Compound; Space group; System; Theory; Computed band gap [eV]; observed
Ag4TiS4; I-42m, tetragonal; -; hybrid DFT (HSE06); 2.18; -
B2 RuAl; -; [111] axis strained uniaxially by -4.5%; r2SCAN-L; 0.00; unstrained RuAl (Pm-3m): band gap 0 eV (metallic, no gap)
Ba2GaBiO6; Fm-3m, cubic; -; hybrid DFT (HSE06); 0.58; -
KSbS; P2_1/m, monoclinic; -; hybrid DFT (HSE06); 1.05; -
CBrN; Pmmn; at 4 GPa; HSE06+D3; 5.75; -
ScBiO3; C2/m, monoclinic; -; hybrid DFT (HSE06); 3.39; -
Ca2In2S5; P-3m1; -1.6% biaxial strain in the (0001) plane; HSE06+D3; 1.86; -
MoAu; Pmmn, orthorhombic; in the unit cell of TaAu; rMS-RPBEl; 0.00; -